Computed values

| formula | symmetry | case | functional | remark | calculated energy gap [eV] | lab value |
|---|---|---|---|---|---|---|
| In3PAsSb | Imm2, no. 44 | (100) surface, slab thickness = 4.4 Å | GGA-PBE | - | 0.97 | - |
| Sc2InN3 | Pmmm | - | LDA | - | 0.62 | - |
| ordered AlP0.4As0.6 | Cm, no. 8 | - | HSE03 | - | 1.93 | - |
| InTe | R3m | sheet, 2 layers | HSE | - | 1.61 | InTe (P63/mmc): band gap = 2.1 eV (film, 1 layer, scanning tunnelling spectroscopy) |
| ordered Sn0.5Ge0.5Sb2Te3Se | - | two-dimensional crystal | GGA-PBEsol | - | 0.50 | - |
| HfSSe | P3m1 | sheet, 2 layers | PBE0@PBE | - | 2.12 | - |
| B1 yttrium(III) nitride | - | - | HSE | - | 1.11 | band gap = 1.5 eV |
| Cu3AgI4 | P-43m | - | PBEsol0 | doubtful: the pseudopotential, basis or grid may have caused an error | 2.62 | - |
| Sn2Si3Ge5 | Imm2 | - | LAK | - | 0.62 | - |
| ordered Ga0.2Al0.8P0.6As0.4 | R3m, no. 160 | (11-20) surface, slab thickness = 3.9 Å | GGA-PBEsol | - | 1.94 | - |
| ordered Hf0.5Ti0.5O2 | P-421m, no. 113 | (100) surface, slab thickness = 9.4 Å | GGA-PBEsol | - | 2.96 | Hf0.5Ti0.5O2 (orthorhombic, Pbcn): optical gap = 3.42 eV (nanostructure, nanocrystalline sputtered film, allowed indirect transition, optical transmission) |
| ordered ZnSe0.5S0.5 | P3m1, no. 156 | (11-20) surface, slab thickness = 9.7 Å | r²SCAN | - | 2.73 | - |